Formula	Space group	Functional	G_VRH [GPa]	Isotropic Young's modulus in the Voigt–Reuss–Hill (VRH) scheme [GPa]	Elastic constant C11 [GPa]	Elastic constant C12 [GPa]	Elastic constant C44 [GPa]	VRH Poisson's ratio	measured
Ge3N4	I-43d, #220	DFT-PBEsol	99.95	254.8	261.2	152.0	149.8	0.275	Ge3N4 (Fd-3m): shear modulus 188 GPa (laser ultrasonics)